Within PBEsol, AlAs4Ga3 (Cm, no. 8) (-0.5% biaxial strain parallel to (001)) is found to have a V/N of 22.6 Å³ per atom.
Within MACE-MPA-0 (machine-learned potential), Cu2HfSc (P4/mmm, no. 123) (-0.5% [100] uniaxial strain) (remark: without LO-TO splitting) is found to have a highest phonon wavenumber at q = 0 (without LO–TO splitting) of 163 cm-1.
Within r2SCAN+D3(BJ), CCaO3 (Pnma, no. 62) (+0.8% biaxial strain parallel to (001)) is found to have an electron band mass of 1.34 m0.
Within PBE+U, K4O7V2 (C2/m, no. 12) is found to have a maximum site-projected spin moment of 0.000 μ_B.
Within PBE, γ′-CFe4 (FM state) is found to have a V/N of 10.8 Å³ per atom.
An isolated sheet of Ge2S5Y2 was studied in vdW-DF, where its conduction band minimum below the vacuum level equals 5.60 eV.
Ba2O6PdW (Fm-3m, no. 225) was studied in PBEsol, where its compression modulus equals 150 GPa.
wurtzite AlSb (-0.75% biaxial strain parallel to (0001)) was studied in MACE-MPA-0+D3(BJ) (machine-learned potential), where its V/N equals 28.7 Å³ per atom. In the lab, unstrained AlSb (F-43m) shows a volume of 28.86 Å³/atom (diffraction).
Within r2SCAN+D3(BJ), Bi2ClSbY2 (P3m1, no. 156) is found to have a mass per unit volume of 6.538 g/cm³, an average nearest-neighbor distance of 3.027 Å, a lattice parameter a of 4.185 Å, a cell parameter along the c axis of 25.21 Å and an average nearest-neighbor distance at the 6-coordinate Sb site of 3.065 Å.
Within r2SCAN, hexagonal CW (P = 12 GPa) is found to have a bulk resistivity × MFP, c direction of 28.32 10⁻¹⁶ Ω m².
Within r2SCAN, CoGeNi (P3m1, no. 156) is found to have a total magnetic moment per atom of 0.34 Bohr magnetons per atom.
Within PET-OMAD-S (machine-learned potential), tetragonal HfO2 (+1.5% [001] uniaxial strain) is found to have an E_strain of 2.104 meV/atom and a longitudinal stress in uniaxial tension (+) or compression (−) of 3.966 GPa.
LaBi2FeO6 (R3) (at 15 GPa) was studied in r2SCAN (remark: doubtful), where its mh* (harmonic average over directions) equals 2.024 m0.
Within rigid-ion Morse (force field), Mg2O5Zn3 (Imm2, no. 44) (+1% biaxial strain parallel to (001)) is found to have a V/N of 11.9 Å³ per atom.
An isolated sheet of Sb2Se2Te (isotropic in-plane strain of -1.5%) was studied in HSE06 (remark: doubtful), where its ionization energy equals 5.65 eV.
Within PET-OMat-S (machine-learned potential), Ti4CrN3 (P63/mmc) is found to have an E_f of -1.29 eV/atom.
Within r2SCAN, Al4AsSb3 (Amm2, no. 38) is found to have an electron band mass of 0.15 m0.
NiSi4Zr3 (Pm, no. 6) was studied in MACE-MPA-0 (machine-learned potential), where its E_f equals -0.66 eV/atom.
Within LDA, C4CrMoW2 (Pmm2, no. 25) (ordering with Pmm2 symmetry, 67% of pairs unlike) is found to have a computed bandgap of 0.00 eV.
Within PBEsol, Al2TaTi (Pmmm, no. 47) (P = 3 GPa) is found to have a d_max from Al to its first coordination shell of 2.829 Å and a volumetric strain of -1.988 %.
Within LDA, NbSeTe (P3m1, no. 156) (remark: doubtful: it includes the strain energy of another functional's geometry) is found to have an E_f of -0.65 eV/atom.
Within LAK, CaNi5 (P6/mmm, no. 191) (remark: doubtful: it includes the strain energy of another functional's geometry) is found to have an E_f of -0.04 eV/atom.
Cu2HfMnS4 (I-42m, no. 121) was studied in MACE-MPA-0 (machine-learned potential) (remark: not the ground state; without LO-TO splitting), where its highest phonon wavenumber at q = 0 (without LO–TO splitting) equals 358 cm-1.
La2WO6 (I-42m) (+2% biaxial strain in the (001) plane) was studied in PBEsol, where its computed minimum direct band gap equals 4.161 eV.